MgNi4P2 in P42/mnm, neutral Ni-on-Mg antisite, 28-atom cell; PBEsol; density of states within about 0.4 eV of the Fermi level 0.560 states/eV per atom
chalcopyrite CdSiAs2 in I-42d, Ge substituting for Cd, 1 in 10; r²SCAN; theoretical widest gap near the Fermi level 0.457 eV; theoretical gap between filled and empty levels 0.457 eV; vs measured: undoped CdSiAs2 (I-42d): band gap 1.6 eV